DFT results

crystal & space group & system & lab value & method & remark & highest-frequency Γ mode without LO–TO splitting [1/cm] \\
\hline
Ga$_4$InPAs$_4$ & R3m, #160 & at 3 GPa & - & GGA-PBEsol & without LO-TO splitting & 370 \\
half-Heusler CoVSb & - & at 2.5 GPa & - & r²SCAN & doubtful; without LO-TO splitting & 240 \\
VHfF$_6$ & Fm-3m, #225 & - & - & MACE-MPA-0 (machine-learned potential) & without LO-TO splitting & 649 \\
Fe4Al3GaGe4 & I4mm & - & - & r²SCAN & without LO-TO splitting & 371 \\
Ti$_2$S$_2$SeTe & P3m1, #156 & using the Zr$_2$S$_2$SeTe cell parameters & - & optB88-vdW & without LO-TO splitting & 285 \\
Ni6TaSb & Cmmm & - & - & HSE & without LO-TO splitting & 267 \\
PtGe2 & Pnnm & +1.2% uniaxial strain along [001] & - & GGA-PBEsol & without LO-TO splitting & 252 \\
diamond (carbon) & - & biaxial ε$_∥$ = +1.2%, (110) plane & unstrained C (diamond, Fd-3m): highest zone-centre phonon = 1333 cm⁻¹ (single crystal, confocal micro-Raman) & r²SCAN & without LO-TO splitting & 1314 \\